Simulation summary

compound; space group; system; functional; result; observed
LiMg2Al2PTe4; P21; -; r²SCAN; "modulus of rigidity (G) 18 GPa; modulus of elasticity in tension 48 GPa"; -
Rb2NbO3; C2/m; -; r²SCAN; heat of formation -2.27 eV atom⁻¹; -
Nb3Se7; P63/m; -; vdW-DF-cx; volume 21.4 Å3/atom; -
ReSb5O12(SO4)4; R3; -; r2SCAN+rVV10; volume 12.1 Å3/atom; -
RbScF4; Ima2; -; HSE06; theoretical Eg 8.88 eV; -
K2Zn2Al7P9; Imm2; -; r2SCAN+rVV10; volume 21.5 Å3/atom; -
sodium cuprate(III); C2/m; -; r2SCAN+U+rVV10; volume 11.1 Å3/atom; volume = 11.45 Å³/atom (diffraction)
Sc2MoC2Cl; P63/mmc; -; r²SCAN; bulk modulus B0 137 GPa; -
strontium oxyorthosilicate; P4/ncc; (211) surface plane; r²SCAN; E_surf 1.20 J m⁻²; -
Ba10CuB5N12; Imma; -; HSE06 with spin-orbit coupling; HSE06 band gap reduction due to spin-orbit coupling 0.01 eV; -
CoPt3Cu; R3m; -; r²SCAN; "theoretical density 16.88 g/cm^3; ΔE vs. competing phases 42 meV per atom; atomisation energy per atom 5.26 eV atom⁻¹; DOS at EF 0.66 per eV per atom"; -
Hf6W3Mo2Re6Zn; C2; -; r²SCAN; "ΔE vs. competing phases 39 meV per atom; atomisation energy per atom 6.96 eV atom⁻¹; DOS at EF 0.66 per eV per atom"; -